Simulation summary

compound	space group	case	theory	remark	result	experiment
monoclinic ZrTiS6	Pm	+5.4% shear deformation between [010] and [001]	PET-OMat-S+D3(BJ) (machine-learned potential)	without LO-TO splitting	highest phonon wavenumber at q = 0 (without LO–TO splitting) 549 cm^-1	-
rhombohedral CsInS2	R-3m	-	DFT (LDA)	-	elastic stiffness c13 34.76 GPa; elastic stiffness c33 102.7 GPa; elastic stiffness c44 27.31 GPa; Poisson's ratio from the Hill-averaged bulk and shear moduli 0.300; polycrystalline longitudinal elastic wave velocity vl 4.127 km/s; transverse wave speed cT in a polycrystalline solid 2.204 km/s	-
tetragonal Ca2NiPtN	P4/mmm	-	mBEEF	-	DOS within ~0.2 eV of EF 0.386 states/eV per atom	-
tetragonal TlGa2AlAs4	I-42m	-	PET-OMAD-S (machine-learned potential)	-	ΔEf -0.21 eV/atom	-
tetragonal Cu3Si4	I4/mmm	-	DFT-PBEsol	-	volume 13.3 A^3/atom	-
tetragonal Cs2HfCl4Br2	I4/mmm	-	DFT-PBEsol	doubtful	electron effective mass 1.61 m_e	-
orthorhombic HfNb2Rh6Zn3	Immm	-	DFT (r2SCAN)	-	ΔEf -0.67 eV/atom	-
hexagonal Li10N3Br	P-6m2	-1% (0001) biaxial strain	DFT-PBEsol	-	volume 12.5 A^3/atom	-
monoclinic Y5Si	C2/m	-	DFT-PBEsol	-	ΔEf -0.13 eV/atom	-
monoclinic HfPdSi	C2/m	-	DFT-PBEsol	-	bulk modulus K 183 GPa	-
orthorhombic Ba2Bi3	Immm	+1% (001) biaxial strain	DFT-PBEsol	-	computed band gap Eg 0.00 eV	unstrained Ba2Bi3 (Immm): band gap = 0 eV (a metal, no gap)
orthorhombic Si3C	Imm2	-4.5% (001) biaxial strain	Tersoff (force field)	-	volume 13.6 A^3/atom	-
Ti2GaN	R3m	-	DFT-PBEsol	-	lowest optical phonon frequency at Γ (imaginary shown as negative) 121.7 cm^-1	-
tetragonal YGaOSe2	P4/nmm	constrained to the YInOSe2 lattice	HISS+SOC	-	computed smallest direct gap 1.860 eV	-
rhombohedral CsKO	R3m	-	DFT-PBEsol	-	electron effective mass 0.38 m_e	-
Zr4NiCu	Cmmm	-	DFT-PBEsol	-	bulk modulus K 124 GPa	-
rhombohedral Zn3S2Se	R3m	+3% (0001) biaxial strain	hybrid DFT (HSE06)	-	computed smallest direct gap 2.722 eV	-
tetragonal Ga2AlP2Sb	I-4m2	-	evGW0@r²SCAN	-	computed band gap Eg 1.48 eV	-
alpha-cristobalite GeO2	P41212	-	DFT (r2SCAN)	-	bulk modulus K 17 GPa	GeO2 (P42/mnm): bulk modulus = 247 GPa (powder, diamond-anvil X-ray diffraction)
orthorhombic Sc3Ir2Ag	Cmmm	-	DFT-PBEsol	-	DOS within ~0.2 eV of EF 0.521 states/eV per atom; polycrystalline shear modulus in the Voigt-Reuss-Hill approximation 54.35 GPa; isotropic Young's modulus in the Voigt–Reuss–Hill (VRH) scheme 145.1 GPa; free-carrier plasma energy averaged over all directions 4.949 eV; ⟨ρλ⟩ (orientational average) 11.59 10⁻¹⁶ Ω m²; Poisson's ratio from the Hill-averaged bulk and shear moduli 0.335	-
tetragonal CsRbZn2Bi2	P4mm	-	MACE-MPA-0 (machine-learned potential)	-	lowest optical phonon frequency at Γ (imaginary shown as negative) 38.45 cm^-1	-
orthorhombic Sc4PSb3	Cmmm	-	MACE-MPA-0 (machine-learned potential)	-	volume 23.8 A^3/atom	-
Rb3KSe2	P-4m2	-	DFT (r2SCAN)	without LO-TO splitting	highest phonon wavenumber at q = 0 (without LO–TO splitting) 117 cm^-1	-
tetragonal NbNi2In	P4/mmm	-	SevenNet-0 (machine-learned potential)	-	polycrystalline shear modulus in the Voigt-Reuss-Hill approximation 31.53 GPa; isotropic Young's modulus in the Voigt–Reuss–Hill (VRH) scheme 89.65 GPa; elastic stiffness c11 207.4 GPa; elastic stiffness c12 184.4 GPa; elastic stiffness c13 159.6 GPa; elastic stiffness c33 310.4 GPa	-
NaHSe	Cc	-	DFT (r2SCAN)	-	static k value 4.6	-
Fe8SbAs3	I4mm	-	DFT (r2SCAN)	-	magnetic moment 1.82 μB/atom	-
rhombohedral GeTiO3	R-3	-	HISS	-	volume 14.9 A^3/atom	-
orthorhombic LaCuGa3	Fmm2	-	DFT-PBEsol	-	volume 18.6 A^3/atom	LaCuGa3 (I4mm): volume = 19.17 Å³/atom (293 K, diffraction)
orthorhombic CaCdO2	Pnma	-	SCAN+rVV10	-	ΔEf -2.23 eV/atom	-
InGaAl2P2Sb2	P2	-	DFT-PBEsol	-	computed smallest direct gap 0.306 eV	-
FrAu2CuTe2	C2/m	-	DFT (r2SCAN)	-	average distance from the Te site to its 3 nearest neighbors 2.593 Å	-
cubic Rh7In	Fm-3m	-	hybrid DFT (HSE06)	-	lowest optical phonon frequency at Γ (imaginary shown as negative) 100.8 cm^-1	-